First-principles data

formula, space group, system, functional, remark, result, experiment
TiAl2, Cmcm, -, PBEsol, -, volume 15.8 Å³/atom, TiAl2 (Cmmm): volume 16.09 Å³/atom (diffraction)
Ni2TlS2, I4/mmm, "(101) surface, 10.7 Å film", MACE-MPA-0 (machine-learned potential), -, surface formation energy 0.15 J/m^2, -
GeSi3O8, C2, "neutral O-site vacancy (site 2 of 4), 24-site supercell, all Δμ = 0 relative to the elemental phases", PBEsol, doubtful: it includes the strain energy of another functional's geometry, E_form 4.03 eV, -
Bi2Sb2STeSe4, Cm, -, r2SCAN, doubtful: it includes the strain energy of another functional's geometry, formation energy referenced to the C2/m phases of Bi2Sb2STe5 and Bi2Sb2SSe5 0.699 meV atom⁻¹, -
Be3ZnS2Te2, R3m, -, r2SCAN, -, harmonic mean of the directional hole effective masses 0.356 mₑ; G_H 43.84 GPa; aggregate Young's modulus Y (VRH) 108.8 GPa; elastic stiffness c11 133.2 GPa; elastic stiffness c12 41.88 GPa, -
In2Ga2Se3Te, P3m1, -, PBE+D3(BJ), -, lattice parameter a 3.970 angstrom; c-axis length 16.43 angstrom, -
Hg3Zn2SeTe4, Cm, "(010) surface, 6.7 Å film", r2SCAN, doubtful: it includes the strain energy of another functional's geometry, surface formation energy 0.22 J/m^2, -
SnPbS2, P4/mmm, "(110) surface, 14.6 Å slab", PBE, -, ionisation energy 3.55 eV, -
zinc-blende indium arsenide, F-43m, "(110) surface, 13.1 Å slab", PBE, -, conduction band minimum below the vacuum level 4.37 eV, "electron affinity 4.9 eV (single crystal, (110) face, photoelectric threshold minus gap)"
titanium orthosilicate (TiSiO4), Pmn21, "(100) surface, 8.4 Å slab", r2SCAN, -, conduction band minimum below the vacuum level 3.89 eV, -
Cu3Sn, P63/mmc, "Bi substituting for Sn, 1 in 6", LDA, -, mean density of states in a window of roughly ±0.4 eV centred on E_F 0.263 states/eV per atom, -
Sc2GeSiO7, Cm, -, PBEsol, -, ε(0) 11.6, -